According to PET-MAD-S 1.6 (machine-learned potential), InAu2Sb in P4/mmm (+0.5% uniaxial strain along [100]) has a volume of 23 Å³ per atom. According to r2SCANh, CsNa2AgO2 in I4/mmm has a volume of 19 Å³ per atom. At the CHGNet 0.3.0+D3(BJ) (machine-learned potential) level, ordered In0.8Ga0.2Sb in I-4 shows a volume of 34 Å³ per atom. Experimentally, ZnTe (F-43m) has a volume of 28.08 Å³/atom (diffraction). At the PBEsol level, rock-salt ZnTe in Fm-3m shows a volume of 23 Å³ per atom. At the PBEsol level, ScRhSnAl4 in P4/mmm (-0.5% biaxial strain in the (100) plane) shows a volume of 18 Å³ per atom. At the rev-vdW-DF2 level, Kr in Im-3m shows a volume of 47 Å³ per atom. At the PBEsol level, ZnIr2Ge in Fm-3m shows a volume of 14 Å³ per atom. Measurements on Ti6O (P-31m) find a volume of 15.43 Å³/atom (diffraction). According to CHGNet 0.3.0 (machine-learned potential), the titanium oxide Ti6O in P-31m has a volume of 16 Å³ per atom. At the PET-OMat-S (machine-learned potential) level, In4GaAsP4 in R3m shows a volume of 26 Å³ per atom. At the r2SCAN+rVV10 level, Sc2AsSbO8 in Cmmm shows a volume of 11 Å³ per atom. At the rev-vdW-DF2 level, SbSe2 in C2/m (relaxed from C2) shows a volume of 27 Å³ per atom. Experiment gives C28H30O2S2 (P-1) a volume of 9.95 Å³/atom (293 K, diffraction). According to r2SCAN+D3(BJ), C28H30O2S2 in P-1 has a volume of 9 Å³ per atom. According to r²SCAN, U2Nb intermetallic in I4/mmm has a volume of 20 Å³ per atom. At the MACE-MPA-0 (machine-learned potential) level, Fe5PtCoNi3 intermetallic in P4mm (+0.8% biaxial strain parallel to (001)) shows a volume of 12 Å³ per atom. At the r2SCAN+D3(BJ) level, MgHg2ZnO4 in Pmm2 shows a volume of 13 Å³ per atom. At the PBEsol level, Ir4HgGa3 intermetallic in P4/mmm shows a volume of 15 Å³ per atom.